Simulation summary

crystal; space group; case; theory; remark; result; experiment
PtMn2Ge; P4/mmm; -3.6% uniaxial strain along [100]; HSE12; without LO-TO splitting; maximum zone-center phonon frequency (no LO-TO splitting) 249 cm⁻¹; -
Cu4PtHf; F-43m; -; DFT (r2SCAN); -; electronic density of states near the Fermi level (within about 0.2 eV) 0.412 states/eV per atom; -
scandium niobate; Cmc21; -; TM; -; calculated band-gap energy 3.31 eV; ScNbO4 (monoclinic wolframite-type, P2/c): band gap 4.8 eV (powder, UV-vis diffuse reflectance)
Ag2CdSnSTe3; Cm; -3% uniaxial strain along [010]; r2SCAN+rVV10; -; calculated band-gap energy 0.25 eV; -
FeRbO6Cl; P312; -; PBE0; -; calculated band-gap energy 3.92 eV; -
CdMg3O4; P-6m2; -; DFT (r2SCAN); -; calculated lowest direct band-gap energy E_dir 2.142 eV; -
CuNiIr; I4mm; -; hybrid DFT (HSE06); -; lowest ω_opt(Γ) (< 0 if imaginary) 130.4 cm⁻¹; -
Al4CuTa; P4/mmm; -; DFT (r2SCAN); -; volume per atom 17.8 Å3/atom; -